Calculated properties

| Crystal | Symmetry | Case | Functional | Remark | Result | experiment |
|---|---|---|---|---|---|---|
| Ba2CuO2Cl2 | I4/mmm | - | WC | - | density of states within about 0.2 eV of the Fermi level 0.132 states/eV per atom | - |
| NbCo3 intermetallic | I4/mmm, tetragonal | - | PBEsol | - | volume 11.7 Å³ per atom | - |
| In2NbSbO8 | P2, monoclinic | - | LAK | - | volume 12.4 Å³ per atom | - |
| Pd8Sn3 intermetallic | C2/m, monoclinic | - | r²SCAN | - | volume 16.2 Å³ per atom | - |
| Ge2Bi2Te5 | Cm, monoclinic | (100) plane strained biaxially by +0.8% | r²SCAN | - | energy relative to the unstrained cell 0.982 meV/atom; mean in-plane stress, positive in tension 0.649 GPa | - |
| Ge5CdSe4Te2 | Pmm2, orthorhombic | - | LDA | - | volume 23.2 Å³ per atom | - |
| h-BN | P63/mmc | - | GFN1-xTB (tight binding) | - | volume 9.2 Å³ per atom | volume = 9.04 Å³/atom (diffraction) |
| FePtPd3Ir3 intermetallic | Pmm2, orthorhombic | ++− spin pattern | LDA | - | density of states within about 0.4 eV of the Fermi level 1.159 states/eV per atom; spin polarisation near the Fermi level 1.25 %; largest spin moment on one atom 2.569 μB; energy relative to the parallel start -32.08 meV per Fe atom | - |
| Mg7MnO8 | P4/mmm | +1% uniaxial strain along [110] | r²SCAN | - | largest spin moment on one atom 4.502 μB; median energy of the optical transitions 11.85 eV; energy relative to the unstrained cell 0.832 meV/atom; uniaxial stress, positive in tension 3.006 GPa | - |
| Fe2Co2In intermetallic | R-3m, rhombohedral | - | HSE06 | - | calculated band gap 0.00 eV | - |
| C3HClS3 | P21/c, monoclinic | - | rVV10 | doubtful | hole mass (harmonic mean over directions) 2.339 m_e | - |
| NpPt intermetallic | Cmcm, orthorhombic | (001) plane strained biaxially by +1% | HSE06 | - | net moment 2.13 μB per atom | - |
| Pb2BeSTe2 | I4/mmm | - | r²SCAN | - | density 6.388 g/cm³; mean distance to the nearest neighbour 2.465 Å; lattice constant a 4.607 Å; lattice constant c 17.41 Å; mean distance from the Be site to its 6 nearest neighbours 2.954 Å | - |
| Ti5Pb3 intermetallic | P63/mcm, hexagonal | - | SevenNet-0 (machine-learned potential) | without LO-TO splitting | top optical phonon 251 cm⁻¹ | - |
| NiPt6In intermetallic | P4/mmm, tetragonal | - | PBEsol | - | density of states within about 0.2 eV of the Fermi level 1.235 states/eV per atom | - |
| Nb2Si (niobium silicide) | I4/mcm, tetragonal | - | PBEsol | - | volume 16.0 Å³ per atom | - |
| Mg4Pb4Te3SSe4 | P1 | - | PET-OMat-S (machine-learned potential) | - | volume 27.1 Å³ per atom | - |
| W2O5 | C2/c | - | BLYP | - | calculated band gap 0.00 eV | - |
| TiPt8 | I4/mmm | -1% uniaxial strain along [001] | EAM (force field) | - | energy relative to the unstrained cell 0.538 meV/atom; uniaxial stress, positive in tension -1.159 GPa | - |
| Co2Ni9As (cobalt nickel arsenide) | P4/mmm, tetragonal | under biaxial strain of -2.4% in the (001) plane, other dimensions fixed | r²SCAN | - | net moment 0.74 μB per atom | - |
| Y6LuGaO (yttrium lutetium gallium oxide) | F-43m, cubic | - | HSE06 | - | calculated band gap 0.00 eV | - |
| CsTiI3 (cesium titanium iodide) | P63/mmc, hexagonal | (10-10) plane strained biaxially by +1% | PBEsol | - | net moment 0.28 μB per atom | - |
| ZrWTi2Si4 (zirconium tungsten titanium silicide) | Pmmm, orthorhombic | - | r²SCAN | - | calculated band gap 0.00 eV | - |
| cubic Laves phase ZrFe2 | - | (001) plane strained biaxially by -1.5% | r²SCAN | - | calculated band gap 0.00 eV | - |